Calculated properties

1. magnesium aluminum oxide Mg₂Al₂O₅ in P6₃/mmc: HSE06+BSE reflectance at 589 nm 7.833 %, refractive index at 589 nm 1.777
2. Hf8SiC3 in R-3m: GGA-PBEsol reflectance at 589 nm 45.61 %, refractive index at 589 nm 2.644, extinction coefficient at 589 nm 2.483, refractive index at 193 nm 2.057, extinction coefficient at 193 nm 1.950
3. NbRh₂Zn intermetallic in I4/mmm: r²SCAN reflectance at 589 nm 54.41 %, refractive index at 589 nm 4.702, extinction coefficient at 589 nm 2.957, refractive index at 193 nm 1.142, extinction coefficient at 193 nm 2.453
4. hafnium indium nitride Hf₃InN in Pm3̄m, in the unit cell of Ti₃InN: r²SCAN reflectance at 589 nm 41.64 %, refractive index at 589 nm 3.066, extinction coefficient at 589 nm 2.117, refractive index at 193 nm 1.534, extinction coefficient at 193 nm 2.160
5. Hf₂V₃Cu intermetallic in R3̄m: GGA-PBEsol reflectance at 589 nm 59.87 %, refractive index at 193 nm 1.114
6. LaIr3B in Pm-3m: mBEEF reflectance at 589 nm 48.84 %, refractive index at 589 nm 4.011, extinction coefficient at 589 nm 2.499, refractive index at 193 nm 1.596, extinction coefficient at 193 nm 2.573
7. Cr₃Ni intermetallic in Pm3̄n, (001)-plane biaxial strain: +1%: MS-PBEl reflectance at 589 nm 70.76 %, refractive index at 589 nm 3.414, extinction coefficient at 589 nm 5.217, refractive index at 193 nm 0.870, extinction coefficient at 193 nm 2.358
8. IrSeSO₈ in Cm: HLE16 reflectance at 589 nm 13.92 %, refractive index at 589 nm 2.151, extinction coefficient at 589 nm 0.257, refractive index at 193 nm 1.708, extinction coefficient at 193 nm 0.825
9. A15 Nb₃Si, (111)-plane biaxial strain: +1.2%: GGA-PBEsol reflectance at 589 nm 57.22 %, refractive index at 589 nm 3.581, extinction coefficient at 589 nm 3.535, refractive index at 193 nm 1.871, extinction coefficient at 193 nm 2.501
10. YAu₂SnAl intermetallic in P4/nmm, in the unit cell of YAu₂GaAl: GGA-PBEsol reflectance at 589 nm 49.71 %, refractive index at 589 nm 3.135, extinction coefficient at 589 nm 2.800, refractive index at 193 nm 1.146, extinction coefficient at 193 nm 1.967
11. Zr2TiPd2Ni2As4 in Pm, +3% biaxial strain in the (001) plane, other dimensions held: r²SCAN reflectance at 589 nm 51.10 %, refractive index at 589 nm 3.419, extinction coefficient at 589 nm 2.905, refractive index at 193 nm 1.780, extinction coefficient at 193 nm 2.019
12. tausonite (strontium titanium trioxide): GGA-PBEsol (remark: doubtful: two programs disagree under PBEsol) reflectance at 589 nm 23.87 %, extinction coefficient at 193 nm 0.748
13. Ti₃Ta₅ intermetallic in P4/mmm: r²SCAN reflectance at 589 nm 43.34 %, refractive index at 589 nm 1.901, refractive index at 193 nm 1.074, extinction coefficient at 193 nm 2.712
14. CrB-type niobium monoboride, (010)-plane biaxial strain: +3%: r²SCAN-L reflectance at 589 nm 51.30 %, refractive index at 589 nm 3.176, extinction coefficient at 589 nm 2.941, refractive index at 193 nm 1.834, extinction coefficient at 193 nm 2.302
15. Sb₂S₂Se in Immm: r²SCAN reflectance at 589 nm 56.86 %, refractive index at 589 nm 4.804, extinction coefficient at 589 nm 3.295, refractive index at 193 nm 1.015, extinction coefficient at 193 nm 1.411
16. In₃Ga₅P₇Sb in Pm: mBEEF reflectance at 589 nm 33.01 %, refractive index at 589 nm 3.678, extinction coefficient at 589 nm 0.281, refractive index at 193 nm 1.394, extinction coefficient at 193 nm 2.550
17. YSc₂Au₃ intermetallic in P4/mmm: LAK reflectance at 589 nm 38.85 %, refractive index at 589 nm 1.567, extinction coefficient at 589 nm 1.913, refractive index at 193 nm 1.471, extinction coefficient at 193 nm 2.295
18. calcium rhodium arsenide CaRhAs in P4₂/mmc: r²SCAN-L (remark: doubtful) reflectance at 589 nm 50.67 %, refractive index at 589 nm 1.020, extinction coefficient at 589 nm 2.047, refractive index at 193 nm 1.579
19. Lu₂IrCo intermetallic in P4/mmm: GGA-PBEsol reflectance at 589 nm 48.52 %, refractive index at 589 nm 2.359, extinction coefficient at 589 nm 2.655, refractive index at 193 nm 1.748, extinction coefficient at 193 nm 2.417
20. Ca₂Au₁₀AlGa intermetallic in P4̄m2: GGA-PBEsol reflectance at 589 nm 60.01 %, refractive index at 589 nm 2.341, extinction coefficient at 589 nm 3.501, extinction coefficient at 193 nm 1.659
21. CO in Pnma, at 0.5 GPa: evGW0@PBEsol (remark: doubtful: the result may owe much to the strain of another method's geometry) reflectance at 589 nm 1.990 %, refractive index at 589 nm 1.329, refractive index at 193 nm 1.373, extinction coefficient at 193 nm 0.000; vs observed: CO (P213): refractive index = 1.3 (film, at 632.8 nm, 20 K, laser interferometry)
22. InB4P3Sb2 in R3m: r²SCAN reflectance at 589 nm 32.69 %, refractive index at 589 nm 3.664, extinction coefficient at 589 nm 0.150, refractive index at 193 nm 1.851, extinction coefficient at 193 nm 2.947
23. W₂RuCo₃ intermetallic in R3̄m, in the unit cell of Nb₂RuCo₃: r²SCAN (remark: doubtful: the cells may be in different spin or electronic states, so their differences needn't come from the stated change) reflectance at 589 nm 62.59 %, refractive index at 589 nm 3.256, extinction coefficient at 589 nm 4.086
24. zirconium niobium germanide ZrNbGe₂ in P6̄m2, at p = 5 GPa: GGA-PBEsol reflectance at 589 nm 43.43 %, refractive index at 589 nm 3.287, extinction coefficient at 589 nm 2.205, refractive index at 193 nm 2.188, extinction coefficient at 193 nm 2.091
25. AgCu₃ intermetallic in P4/nmm: TM reflectance at 589 nm 71.34 %, refractive index at 589 nm 1.174, extinction coefficient at 589 nm 3.415, refractive index at 193 nm 1.048, extinction coefficient at 193 nm 1.516
26. SrIrNiBiSb in P4/nmm: SG4 reflectance at 589 nm 42.47 %, refractive index at 589 nm 2.381, extinction coefficient at 589 nm 2.263, refractive index at 193 nm 1.549, extinction coefficient at 193 nm 2.222
27. HfCuPb in Pnma: GGA-PBEsol reflectance at 589 nm 52.55 %, refractive index at 589 nm 3.625, refractive index at 193 nm 1.247, extinction coefficient at 193 nm 2.619
28. ruthenia in P4₂/mnm, sheared by +4.5% between the [100] and [001] axes: r²SCAN reflectance at 589 nm 58.93 %, refractive index at 589 nm 0.524, extinction coefficient at 589 nm 1.667, refractive index at 193 nm 2.012, extinction coefficient at 193 nm 1.049
29. ZrTaGaC in P-3m1: GGA-PBEsol reflectance at 589 nm 49.51 %, refractive index at 589 nm 3.679, extinction coefficient at 589 nm 2.693, refractive index at 193 nm 2.090, extinction coefficient at 193 nm 2.329
30. TaZrAl₄ intermetallic in F4̄3m: r²SCAN reflectance at 589 nm 53.09 %, refractive index at 589 nm 3.842, extinction coefficient at 589 nm 3.053, refractive index at 193 nm 1.371, extinction coefficient at 193 nm 2.727
31. InAl₃BSb₅ in R3m: GGA-PBEsol reflectance at 589 nm 43.19 %, refractive index at 589 nm 4.575, extinction coefficient at 589 nm 1.065, refractive index at 193 nm 0.738, extinction coefficient at 193 nm 2.188
32. antiperovskite Sc₃InN in Pm3̄m, +0.5% axial strain in the [001] direction: GGA-PBEsol reflectance at 589 nm 52.09 %, refractive index at 589 nm 4.184, extinction coefficient at 589 nm 2.839, refractive index at 193 nm 1.164, extinction coefficient at 193 nm 1.986